Calculations on the (100) surface of Ag3PS4 (Pmn21) (11.3 Å film) with DFT (PBE) yield a calculated lowest direct bandgap of 1.782 eV. Measurements on bulk Ag3PS4 (Pmn21) find an optical gap of 2.43 eV (at room temperature, by diffuse reflectance).
With HSE06@PBE, we obtain for ordered AlSe0.5S0.5 (No. 160) a calculated lowest direct bandgap of 3.288 eV.
Calculations on the beta-TaNO(001) surface (No. 14) (slab thickness = 10.3 Å) with HSE06@PBE yield a calculated lowest direct bandgap of 3.176 eV. In experiments on bulk TaNO (P21/c), the smallest direct gap is 2.67 eV (powder, optical).
Calculations on the ordered HgS0.5Se0.5(11-20) surface (No. 156) (slab thickness = 8.5 Å) with DFT (PBE) yield a calculated lowest direct bandgap of 0.949 eV.
Calculations on the (0001) surface plane of akimotoite (magnesium metasilicate) (No. 148) (slab thickness = 9.1 Å) with DFT (PBEsol) yield a calculated lowest direct bandgap of 4.229 eV. In the lab, bulk MgSiO3 (enstatite, Pbca) shows a band gap of 8.8 eV (300 K, normal-incidence specular reflectance).
Calculations on the (001) surface plane of RbF (rubidium fluoride) (No. 225) (slab thickness = 8.2 Å) with DFT (PBEsol) (remark: doubtful) yield a calculated lowest direct bandgap of 5.849 eV. In experiments on bulk RbF (NaCl structure, Fm-3m), the band gap is 10.3 eV.
With rSCAN, we obtain for the ordered AlP0.6As0.4(11-20) surface (No. 160) (slab thickness = 7.9 Å) a calculated lowest direct bandgap of 1.783 eV.
Calculations on the ordered In0.5Ga0.5P0.5Sb0.5(11-20) surface (No. 160) (slab thickness = 8.6 Å) with DFT (PBE) yield a calculated lowest direct bandgap of 0.848 eV.
Calculations on the (11-20) surface plane of sodium tin phosphide NaSnP (No. 186) (slab thickness = 5.8 Å) with DFT-LDA yield a calculated lowest direct bandgap of 1.094 eV.
Calculations on the ordered In0.4Al0.6P0.6As0.4(11-20) surface (No. 160) (slab thickness = 8.1 Å) with HSEsol yield a calculated lowest direct bandgap of 2.249 eV.
With PBE0@PBE, we obtain for the α-germanium(II) telluride(11-20) surface (No. 160) (slab thickness = 4.2 Å) a calculated lowest direct bandgap of 1.600 eV.
Calculations on the (010) surface of GaAl3N4 (Cm) (7.8 Å film) with DFT-LDA yield a calculated lowest direct bandgap of 2.476 eV. When Al0.75Ga0.25N (alloy, wurtzite, P63mc) is measured, the band gap is 5.25 eV (film, 300 K, deep-UV photoluminescence).
Calculations on the ordered Cd0.5Hg0.5S0.5Se0.5(11-20) surface (No. 156) (slab thickness = 4.2 Å) with HSE06 hybrid DFT yield a calculated lowest direct bandgap of 2.767 eV.
With r2SCAN meta-GGA, we obtain for the (110) surface plane of griceite (lithium fluoride) (slab thickness = 4.3 Å) a calculated lowest direct bandgap of 6.549 eV. Experiment gives bulk LiF (rock salt, Fm-3m) a band gap of 13.7 eV (mostly low-temperature values).
Calculations on the (010) surface plane of thenardite (disodium sulfate) (No. 70) (slab thickness = 12.2 Å) with rSCAN yield a calculated lowest direct bandgap of 5.125 eV.
Calculations on a nanosheet of ordered GeS0.5Se0.5 (No. 26) (1 ML) with LDA (VWN) yield a calculated lowest direct bandgap of 1.386 eV. Measurements on bulk GeS0.5Se0.5 (alloy, Pnma) find a smallest direct gap of 1.38 eV (polarised absorption and photoreflectance).
Calculations on the ferroelectric orthorhombic hafnium(IV) oxide(100) surface (slab thickness = 7.8 Å) with HSE06@PBE yield a calculated lowest direct bandgap of 5.927 eV. When bulk HfO2 (monoclinic, P21/c) is measured, the smallest direct gap is 5.61 eV (powder, 300 K, diffuse reflectance).
Calculations on the ordered In0.5Al0.5P0.5As0.5(010) surface (No. 6) (slab thickness = 10.2 Å) with PBE0@PBE yield a calculated lowest direct bandgap of 2.565 eV.
Calculations on the (010) surface of AlTaO4 (Pbcn) (11.4 Å film) with PBE0@PBE yield a calculated lowest direct bandgap of 6.048 eV.
With r2SCAN+D3(BJ), we obtain for ε-gallium monotelluride a calculated lowest direct bandgap of 1.089 eV. In experiments on GaTe (P63/mmc), the smallest direct gap is 1.45 eV (film, optical transmission).
Calculations on the (11-20) surface of Pb3C2Ge (P3m1) (6.0 Å film) with DFT-LDA (remark: doubtful) yield a calculated lowest direct bandgap of 0.360 eV.
With HSE03, we obtain for the (110) surface plane of TiS2 (titanium disulphide) (No. 122) (slab thickness = 9.5 Å) a calculated lowest direct bandgap of 1.923 eV.
Calculations on a sheet of BiSbSeTe2 (P2/m) (2 layers) with r2SCAN+rVV10 yield a calculated lowest direct bandgap of 0.688 eV.
With DFT (PBE), we obtain for the rutile magnesium difluoride(001) surface (No. 136) (slab thickness = 10.8 Å) a calculated lowest direct bandgap of 5.975 eV. When bulk MgF2 (P42/mnm) is measured, the optical gap is 11.8 eV (single crystal).
With PBE0@PBE, we obtain for the (100) surface of Ga2AlNP2 (Imm2) (5.5 Å film) a calculated lowest direct bandgap of 1.786 eV.
Calculations on PbI2 (plumbous iodide) (No. 64) with HSE06@PBE yield a calculated lowest direct bandgap of 2.881 eV. As measured, PbI2 (P-3m1) has a band gap of 2.3 eV.
With rSCAN, we obtain for InAl2PAs2 (Imm2) a calculated lowest direct bandgap of 1.615 eV.
Calculations on the (11-20) surface plane of LiInTe2 (lithium indium ditelluride) (No. 156) (slab thickness = 6.9 Å) with PBE+D3(BJ) yield a calculated lowest direct bandgap of 1.274 eV. In the lab, bulk LiInTe2 (chalcopyrite, I-42d) shows a band gap of 1.46 eV.
With DFT-LDA, we obtain for elpasolite Cs2KScCl6 a calculated lowest direct bandgap of 3.882 eV.
Calculations on YCl3 (C2/m) with HSE06@PBE yield a calculated lowest direct bandgap of 6.203 eV.
Calculations on the (10-10) surface of wurtzite AlN (P63mc) (10.8 Å film) with HSE06@PBE yield a calculated lowest direct bandgap of 3.965 eV. Experimentally, bulk AlN (2H, P63mc) has a band gap of 6.2 eV (300 K).
With r2SCAN meta-GGA, we obtain for a film, in (001) orientation, of CsI (caesium iodide) (roughly 12 angstroms thick) a calculated lowest direct bandgap of 4.544 eV.